First-principles data

compound	space group	system	functional	remark	result	measured
Ba2ZrHfO6	P4/mmm	-	PBEsol	-	ρ_calc 7.318 g/cm^3; ⟨dNN⟩ 2.253 angstrom; lattice parameter a 4.172 angstrom; lattice parameter c 8.347 angstrom; average Hf-site bond length (6 nearest neighbors) 2.081 angstrom	-
OsRuB4	Pmm2	-1% biaxial strain in the (001) plane	PBE	-	density of states within about 0.2 eV of the Fermi energy 0.211 states/eV per atom	-
Co₄Fe₂InGe	No. 129	-	PBE	-	net magnetization 1.4 μB per atom	-
ordered Mg₀.₅Zn₀.₅O	No. 123	[110] axis strained by -2.4%, remaining dimensions unchanged	PBE	without LO-TO splitting	highest phonon wavenumber at q = 0 (without LO–TO splitting) 487 cm^-1	-
Ca₂MnGeO₅	No. 8	-	PBE+U	-	average volume per atom 14 Å³ per atom	-
tungsten mononitride (WN)	No. 194	-	PBE	-	average volume per atom 10 Å³ per atom	WN (P-6m2): volume 10.23 Å³/atom (diffraction)
cubic tungsten carbide	-	-0.5% equibiaxial strain in (110)	PBEsol	-	ρ_calc 15.94 g/cm^3; ⟨dNN⟩ 2.162 angstrom; d_min(W–first shell) 2.162 angstrom; maximum first-shell bond length around tungsten 2.172 angstrom; strain along the (110) plane normal 0.469 %	unstrained WC (α, hexagonal, P-6m2): density 15.7 g/cm³ (293 K)
Ag9InSnBi	Amm2	+1.5% uniaxial strain along [100]	PBE	-	density of states within about 0.4 eV of the Fermi energy 0.282 states/eV per atom	-
TiNbNi₄Al₂	No. 123	-	AM05	-	average volume per atom 13 Å³ per atom	-
CuSnO₂	No. 107	-	LAK	-	density of states within about 0.2 eV of the Fermi energy 0.378 states/eV per atom; avg. Fermi velocity vF 2.388 10⁵ m/s; spin polarisation of the electronic states near the Fermi level -86.10 %	-
ordered Zr₀.₅Ti₀.₅H₂	No. 12	-	PBE	-	heat of formation -0.5 eV per atom	-
ordered Ga₀.₅Al₀.₅P	No. 156	-	PBEsol	-	average volume per atom 20 Å³ per atom	-
Zn₂VSeO₇	No. 4	-	PBE+U	-	max. atomic spin moment ms 0.250 Bohr magnetons	-
PbCrO₃	No. 221	-	PET-OMat-S (machine-learned potential)	not the ground state	average volume per atom 12 Å³ per atom	-
rhombohedral antimony	No. 166	-	PET-OMat-S (machine-learned potential)	without LO-TO splitting	highest phonon wavenumber at q = 0 (without LO–TO splitting) 149 cm^-1	highest zone-centre phonon 150.1 cm⁻¹ (rhombohedral beta-antimony, Raman microscopy)
zirconium diselenide (ZrSe₂)	No. 164	uniaxial strain ∥ [1-100]: -1%	GFN1-xTB (tight binding)	doubtful: it relaxed to a cell whose proportions differ from the given one's by over 8%	theoretical band-gap energy 0.0 eV	unstrained ZrSe2 (P-3m1): band gap 1.2 eV
Ag	Fm-3m	-	r2SCAN	-	avg. Fermi velocity vF 14.68 10⁵ m/s; shear modulus (VRH average) 29.77 GPa; VRH Young's modulus 81.58 GPa; stiffness matrix element C11 125.6 GPa; stiffness matrix element C12 94.06 GPa; stiffness matrix element C44 45.53 GPa	shear modulus 30 GPa (polycrystal, annealed, commercial purity), Young's modulus 75 GPa (fcc), C11 124 GPa (fcc, 298 K), C12 89.7 GPa (fcc, single crystal, 298 K), C44 46.1 GPa
CaFeOS	No. 63	-	MACE-MPA-0 (machine-learned potential)	-	average volume per atom 17 Å³ per atom	CaFeOS (P63mc): volume 17.29 Å³/atom (293 K, diffraction)
WMoSe₂Te₂	No. 156	-	LDA	-	heat of formation -0.4 eV per atom	-
cubic tungsten trioxide	-	-1% equibiaxial strain in (110)	CHGNet 0.3.0 (machine-learned potential)	-	E_strain 2.804 meV/atom; mean biaxial stress (tension positive) -3.203 GPa	-
hafnium phosphide (HfP)	No. 194	at the lattice parameters of TiP	PBEsol	doubtful: the average over energy may be far from the value at the Fermi level itself, and can even change the other way	density of states within about 0.2 eV of the Fermi energy 0.197 states/eV per atom	-
AgIn	No. 12	-3.6% (001) biaxial strain, out-of-plane dimension fixed	SCAN	-	density of states within about 0.2 eV of the Fermi energy 0.284 states/eV per atom; avg. Fermi velocity vF 12.71 10⁵ m/s	-
YPb₃	No. 221	-	r2SCAN	-	density of states within about 0.2 eV of the Fermi energy 0.558 states/eV per atom; avg. Fermi velocity vF 6.867 10⁵ m/s; shear modulus (VRH average) 9.45 GPa; VRH Young's modulus 26.80 GPa; stiffness matrix element C11 58.27 GPa; stiffness matrix element C12 52.67 GPa	-
ordered W₀.₇₅Mo₀.₂₅Si₂	No. 12	uniaxial strain ∥ [100]: -0.75%	PBEsol	-	density of states within about 0.4 eV of the Fermi energy 0.123 states/eV per atom; E_strain 1.085 meV/atom; uniaxial normal stress (compression negative) -3.414 GPa	-